Simulation summary

GaAl$_{2}$NP$_{2}$ in No. 156 | PET-OMat-S+D3(BJ) (machine-learned potential) | bulk elastic modulus 101 GPa
VWN$_{2}$ in No. 44 | PET-OMat-S (machine-learned potential) | bulk elastic modulus 364 GPa
CoRuAl$_{2}$ in No. 123, (1,1) superlattice | PBEsol | bulk elastic modulus 203 GPa
ScInN$_{2}$ in No. 166 | PET-OMat-S (machine-learned potential) | bulk elastic modulus 176 GPa
MgHgSe$_{2}$ in No. 156 | PBEsol | bulk elastic modulus 49 GPa
antifluorite K$_{2}$Te | PET-OMAD-S (machine-learned potential) | bulk elastic modulus 13 GPa
TaVMoP$_{3}$ in No. 174 | PBEsol | bulk elastic modulus 212 GPa
HfOS in No. 198 | PBEsol | bulk elastic modulus 154 GPa
TaNb in No. 221 | PBE | bulk elastic modulus 184 GPa
BaSrCl$_{4}$ in No. 123 | PBEsol | bulk elastic modulus 36 GPa
WMoB in No. 156 | r2SCAN | bulk elastic modulus 284 GPa
NbMo$_{2}$ in No. 139 | PBEsol | bulk elastic modulus 247 GPa
RhAl in No. 194 | PBEsol | bulk elastic modulus 190 GPa
Be$_{2}$ZnCu$_{3}$ in No. 164 | PET-OMAD-S (machine-learned potential) | bulk elastic modulus 135 GPa
GaAlO3 in R3m, +1% biaxial strain in the (0001) plane | PBE+D3(BJ) | bulk elastic modulus 93 GPa
AgTlSe$_{2}$ in No. 122 | PBEsol | bulk elastic modulus 50 GPa
SiGe in No. 44 | PBEsol | bulk elastic modulus 74 GPa
CoAs in No. 194 | PBEsol | bulk elastic modulus 186 GPa; vs measured: CoAs (MnP-type orthorhombic, Pnma): bulk modulus = 123 GPa (high-pressure diffraction)
Hf2TiC2N in P-3m1 | PET-OMAD-S (machine-learned potential) | bulk elastic modulus 241 GPa
HfZrNb2N4 in I-4m2 | PBEsol | bulk elastic modulus 303 GPa
GaBP$_{2}$ in No. 156, (0001) in-plane biaxial strain of +2% | PBEsol | bulk elastic modulus 98 GPa
Na$_{2}$HgO$_{2}$ in No. 139 | PBEsol | bulk elastic modulus 47 GPa
PtCuAl in No. 156 | SevenNet-0 (machine-learned potential) | bulk elastic modulus 153 GPa
In$_{2}$GaSb$_{3}$ in No. 119 | PET-OMAD-S (machine-learned potential) | bulk elastic modulus 44 GPa
D022 TaNi$_{3}$ in No. 139 | PBEsol | bulk elastic modulus 245 GPa
L21 ScCu$_{2}$In | LDA | bulk elastic modulus 123 GPa
TaNbP$_{2}$ in No. 7 | PBEsol | bulk elastic modulus 212 GPa
LuPd2Sn in Fm-3m | PET-OMAD-S (machine-learned potential) | bulk elastic modulus 120 GPa
AlRu in No. 194 | r2SCAN | bulk elastic modulus 208 GPa; vs measured: AlRu (Pm-3m): bulk modulus = 208 GPa
ScYAlN$_{3}$ in No. 156 | LDA | bulk elastic modulus 217 GPa
B2 NiAl in No. 221 | PBEsol | bulk elastic modulus 173 GPa; vs measured: bulk modulus = 166 GPa
Zn$_{3}$HgSe$_{4}$ in No. 215 | PBEsol | bulk elastic modulus 62 GPa